Crystal, Symmetry, System, Theory, Result, lab value
PtTi, Pnma, -, HSE06, calculated bandgap energy 0.00 eV, -
Bi₂MoO₆, Aea2, -, PBEsol, formation energy from the elements -1.67 eV per atom, -
BaF₂ (barium fluoride), P4/nmm, -, PBEsol, calculated min. direct gap 6.385 eV, "BaF2 (fluorite, Fm-3m): smallest direct gap 11.0 eV (single crystal, Γ15-Γ1 interband transition, above exciton peak, reflection spectra)"
C₁₆H₂₄Cl₂N₂O₄, P1̄, +1% equibiaxial strain in (001), rVV10, volume per atom 8.6 Å³ per atom, "unstrained C16H24Cl2N2O4 (P-1): volume 8.71 Å³/atom (100 K, diffraction)"